Computed values

When K2VI3F [Immm, orthorhombic] is calculated with LDA, the volume is 29.1 Å³ per atom. We ran LDA on Ca2MgPd2 [Immm] (+2.4% biaxial strain in the (001) plane) and found that its volume is 21.6 Å³ per atom. When CaTi2Ir2 [I4/mmm, tetragonal] is calculated with SevenNet-l3i5 (machine-learned potential), the volume is 19.8 Å³ per atom. We ran HSE06 on ScZnCoGa [F-43m, cubic] and found that its volume is 14.4 Å³ per atom. We ran HSE06 on HfZrTi2Ni4Ge4 [Pm] and found that its volume is 15.6 Å³ per atom. When Ag2CdSiTe4 [I-42m] is calculated with SevenNet-l3i5 (machine-learned potential), the volume is 32.5 Å³ per atom. When ScAl2N3 [Imm2] is calculated with PET-OMAD-S (machine-learned potential), the volume is 11.6 Å³ per atom. When LiBiOSe [P4/nmm] (-0.75% biaxial strain in the (001) plane) is calculated with SevenNet-l3i5+D3(BJ) (machine-learned potential), the volume is 17.3 Å³ per atom. We ran HSE06 on Ca4Cu [Pm-3m, cubic] and found that its volume is 38.3 Å³ per atom. We ran SCAN+rVV10 on Nb3Se2 [I4/mmm, tetragonal] and found that its volume is 19.6 Å³ per atom. When MgAg2SnTe4 [I-42m] is calculated with r2SCAN, the volume is 33.7 Å³ per atom. When Zn4SeS3F4 [P1] is calculated with PBEsol, the volume is 20.2 Å³ per atom. When RbAuH2 [R-3m] is calculated with PBEsol+D3 (remark: doubtful: it relaxed to a cell whose proportions differ from the given one's by over 8%), the volume is 23.0 Å³ per atom. We ran PBEsol on La2Pt2SbP [P3m1, trigonal] and found that its volume is 22.7 Å³ per atom. We ran r2SCAN on Rb3Bi3Te2SSe3 [Cm, monoclinic] and found that its volume is 34.0 Å³ per atom. When Sc3AlN4 [Pm-3m] (at 10 GPa) is calculated with PBEsol, the volume is 10.1 Å³ per atom. When TiNiCuSi2 [I-4m2, tetragonal] is calculated with r2SCAN, the volume is 13.0 Å³ per atom. We ran r2SCAN on ω-Nb and found that its volume is 18.4 Å³ per atom. When Nb (Im-3m) is measured, the volume is 18.07 Å³/atom (diffraction). When Zr2WMo3N6 [P312] is calculated with HSE06, the volume is 10.5 Å³ per atom. When RaSr2Se3 [P-3m1, trigonal] (+1% biaxial strain in the (11-20) plane) is calculated with PBEsol, the volume is 32.9 Å³ per atom. We ran optB88-vdW on LaZnGa [P4/nmm, tetragonal] and found that its volume is 23.8 Å³ per atom. When ZrSn3S7Se [P3m1, trigonal] is calculated with r²SCAN+D3(BJ), the volume is 23.3 Å³ per atom. We ran optPBE-vdW on Ag2CdGeS3Se [Cm, monoclinic] and found that its volume is 24.8 Å³ per atom. We ran TPSS on WP [I41md] and found that its volume is 14.4 Å³ per atom. Experimentally, WP (Pnma) has a volume of 14.39 Å³/atom (diffraction).